DFT results

tantalum pentoxide (Ta<sub>2</sub>O<sub>5</sub>) (Pmmn), (0 1 0) facet, 13.0 Å slab by GGA-PBE => computed band gap E<sub>g</sub> 1.2 eV [measured: bulk Ta2O5 (phase not stated): band gap = 3.9 eV]
CoPd (R-3m), (10-10) facet, 4.6 Å slab by GGA-PBE => DOS near E<sub>F</sub> (about ±0.2 eV) 1.294 states/eV per atom, spin polarization near E<sub>F</sub> -76.12 %, maximum site-projected spin moment 2.017 μ_B
SiC (P63/mmc), (10-10) surface, 9.9 Å film by GGA-PBE (remark: doubtful: it includes the strain energy of another functional's geometry) => surface formation energy 3.0 J m⁻² [measured: SiC (hexagonal, P63mc): mean surface energy = 3 J/m²]
gamma-indium monoselenide (R3m), S replacing Se (S<sub>Se</sub>) (site 1 of 2), 1 in every 14 substituted by MACE-MPA-0+D3(BJ) (machine-learned potential) => substitution energy -0.2 eV
MgZn<sub>2</sub>O<sub>3</sub> (Cm), neutral Mg vacancy defect (v<sub>Mg</sub>) (site 1 of 2), 24 atoms per supercell by DFT-LDA => avg. 1NN radial relaxation around the defect (+ outward, − inward) 0.177 Å, greatest distance moved by any host atom 0.187 Å
ordered In<sub>0.375</sub>Ga<sub>0.625</sub>N (P3m1), Zn replacing In (Zn<sub>In</sub>) (site 2 of 3), Zn doping level: 11.1% by DFT-LDA => computed maximum gap around the Fermi energy 0.429 eV, computed energy gap between occupied and unoccupied states 0.000 eV
Ga<sub>2</sub>InP<sub>3</sub> (P3m1), Ge replacing Ga (Ge<sub>Ga</sub>) (site 1 of 2), 1 in every 8 substituted by DFT-LDA (remark: doubtful: it includes the strain energy of another functional's geometry) => substitution energy 1.4 eV
BiVS<sub>4</sub> (P-6m2), Cd replacing Bi (Cd<sub>Bi</sub>), 1 in every 4 substituted by PBE+D3(BJ) => a 3.425 Å, cell parameter along the c axis 11.27 Å, average distance from the impurity site to the 6 nearest atoms 2.631 Å, per-atom volume change ΔV/V<sub>0</sub> -5.085 %
TiBi<sub>2</sub>AlO<sub>6</sub> (R-3), (11-20) facet, 8.3 Å slab by r²SCAN => work function 4.2 eV
Rb<sub>2</sub>Cu<sub>2</sub>Ti<sub>2</sub>PN<sub>3</sub> (Fmm2) by MACE-MPA-0 (machine-learned potential) => mean atomic volume 19 A^3/atom
In<sub>5</sub>GaSe<sub>4</sub>S<sub>2</sub> (Cm) by SevenNet-l3i5+D3(BJ) (machine-learned potential) => mean atomic volume 28 A^3/atom
SnSe<sub>2</sub>O<sub>6</sub> (Pa-3), Ge replacing Sn (Ge<sub>Sn</sub>), 1 in every 4 substituted by r²SCAN (remark: doubtful) => per-atom volume change ΔV/V<sub>0</sub> -3.857 %
face-centered cubic scandium by MACE-MPA-0 (machine-learned potential) => mean atomic volume 25 A^3/atom [measured: volume = 23.41 Å³/atom (diffraction)]
Mg<sub>3</sub>Au (P6<sub>3</sub>/mmc), (0001) facet, 17.0 Å slab by GGA-PBE (remark: doubtful: it includes the strain energy of another functional's geometry) => surface formation energy 0.9 J m⁻²
ordered AgBr<sub>0.5</sub>Cl<sub>0.5</sub> (P4/mmm) by GFN1-xTB (tight binding) => excess enthalpy over a mechanical mixture of Fm-3m AgCl and Fm-3m AgBr -3.248 meV per atom
TiNbO<sub>4</sub> (Cmmm), (0 1 0) facet, 6.7 Å slab by r²SCAN => DOS near E<sub>F</sub> (about ±0.2 eV) 0.675 states/eV per atom